Crystal & Space group & System & Method & Remark & Result & expt. \\
\hline
2H delafossite AlAuO$_{2}$ & - & - & PBEsol+D3(BJ) & doubtful: it includes the strain energy of another functional's geometry & ΔH$_{f}$ -1.9 eV/atom & - \\
CuCl2 & P4/mmm & - & PBE+D3(BJ) & - & volume 25 Å³/atom & CuCl2 (C2/m): volume = 21.92 Å³/atom (diffraction) \\
InGaAl2O6 & Cm & +1.5% uniaxial strain along [001] & GLLB-SC & doubtful & hole effective mass m$_{h}$* harmonically averaged over directions 1.950 mₑ & - \\
AgIn$_{5}$Te$_{3}$ & P$\bar{6}$2m & on the lattice of Na5AgTe3 & GGA-PBEsol & - & near-Fermi-level density of states (DOS, window half-width ≈ 0.2 eV) 0.410 states/eV per atom & - \\
O$_{9}$TeW$_{2}$ & Cmmm & +3% shear strain between [100] and [001] & DFT-LDA & doubtful & electron effective mass 0.24 mₑ & - \\
O$_{4}$SbSc & P$\bar{4}$m2 & - & GGA-PBEsol & - & mass per unit volume 5.934 g cm⁻³; mean NN distance 2.035 angstrom; cell parameter a 3.514 angstrom; c lattice constant 5.227 angstrom; average distance from the Sb site to its 4 nearest neighbors 2.013 angstrom & - \\
CrSBr & Pmmn & - & vdW-DF-C09 & - & maximum local spin moment 3.029 μB & ordered moment = 3.09 μB (for Cr, at 1.8 K, by neutron diffraction, on a powder) \\
Cd$_{4}$SSe$_{2}$Te & P3m1 & - & PBE0 & - & calculated direct band gap 1.531 eV & - \\
zinc-blende ZnS & F-43m & - & GW (G₀W₀@PBE) & - & calculated energy band gap 3.4 eV & band gap = 3.6 eV (sphalerite) \\
Cd$_{4}$MgSe$_{5}$ & I$\bar{4}$m2 & - & PET-MAD-S 1.6 (machine-learned potential) & - & ΔH$_{f}$ -0.9 eV/atom & - \\
In$_{2}$N$_{4}$ScY & I4/mmm & - & GGA-PBE & doubtful & near-Fermi-level density of states (DOS, window half-width ≈ 0.2 eV) 0.010 states/eV per atom & - \\
CaC2-type strontium carbide & - & - & GGA-PBE & without LO-TO splitting & highest optical phonon frequency at Γ 1858 1/cm & highest zone-centre phonon = 1852 cm⁻¹ (Raman) \\
BBaF$_{2}$InO$_{3}$ & P$\bar{6}$2c & - & r2SCAN meta-GGA & - & volume 13 Å³/atom & - \\
Pb$_{2}$SSe & R$\bar{3}$m & - & GGA-PBE & - & calculated energy band gap 0.4 eV & PbS0.5Se0.5 (alloy, Fm-3m): band gap = 0.33 eV (300 K) \\
AsGa$_{3}$P$_{2}$ & P3m1 & - & GGA-PBE & - & bulk modulus 70 GPa & - \\
cristobalite-type boron phosphate & - & +1.6% biaxial strain in the (001) plane, other dimensions held & mBJ & - & electron effective mass 0.70 mₑ & - \\
Bi2Se3 & - & sheet & GGA-PBE & - & IP 6.0 eV & - \\
O$_{6}$PbSrTi$_{2}$ & P4mm & -3% uniaxial strain along [110] & GGA-PBEsol & - & volume 12 Å³/atom & - \\
rhombohedral sodium niobate & R3c & +1.5% uniaxial strain along [0001] & GGA-PBE & - & electron effective mass 1.01 mₑ & - \\
C15 ScIr2 & Fd-3m & +0.8% biaxial strain in the (110) plane & GGA-PBE & - & volume 17 Å³/atom & unstrained ScIr2 (Fd-3m): volume = 16.53 Å³/atom (diffraction) \\
WMoO6 & Cmcm & -4.5% biaxial strain in the (001) plane & GGA-PBEsol & doubtful & strain energy 73.27 meV/atom; average of the two in-plane principal stresses (tension taken as positive) -20.71 GPa & - \\
rutile hafnium oxide & P4$_{2}$/mnm & +2.4% uniaxial strain along [100] & HSEsol & - & calculated energy band gap 5.5 eV & unstrained HfO2 (phase not stated): band gap = 5.68 eV (approximate value) \\
Ta8C3N5 & Pmmm & Pmmm order with 54% unlike pairs & GGA-PBE & - & ΔH$_{f}$ -0.8 eV/atom & - \\
MoW$_{3}$ & Fm$\bar{3}$m & +2% biaxial strain in the (001) plane, other dimensions held & GGA-PBEsol & doubtful: the k-mesh, or the interpolation on it, may be too coarse & near-Fermi-level density of states (DOS, window half-width ≈ 0.2 eV) 0.527 states/eV per atom; average v$_{F}$ 5.210 10⁵ m/s & - \\